How well do first-principles methods describe Rb4SnO4 (P-1)?

Volume: lab: 22.45 Å³/atom (293 K, diffraction) | calculated: r2SCANh 22.43 Å³/atom; MACE-MPA-0 (machine-learned potential) 23.89 Å³/atom; WC 22.09 Å³/atom; r²SCAN 22.58 Å³/atom; HSE06 22.91 Å³/atom; GGA-PBE 23.68 Å³/atom